open-framework Si (Si24) | SevenNet-0 (machine-learned potential) | cell volume per atom: 22.0 Å³/atom; vs measured: Si (Fd-3m): volume 20.02 Å³/atom (298 K, diffraction)
Ta5Cr (space group P4/mmm) | HSEsol (remark: without LO-TO splitting) | highest phonon wavenumber at q = 0 (without LO–TO splitting): 239 cm⁻¹